1. rock-salt ZrN (space group Fm-3m), uniaxial [001] strain of +2.4%: revTPSS volume per atom 12 A^3/atom; vs measured: unstrained ZrN (Fm-3m): volume 11.99 Å³/atom (diffraction)
2. Ba3Se2Te (space group P-3m1): TM volume per atom 38 A^3/atom